Computed values

Task: estimate the DFT (PBEsol) result for WSiC2 (P-4m2).
Answer: energy of formation 0.31 eV per atom

Q: What does WC give for CsO3Cl (#160)?
A: The volume is 18.8 Å³ per atom.
Measurements on it find a volume of 19.67 Å³/atom (298 K, diffraction).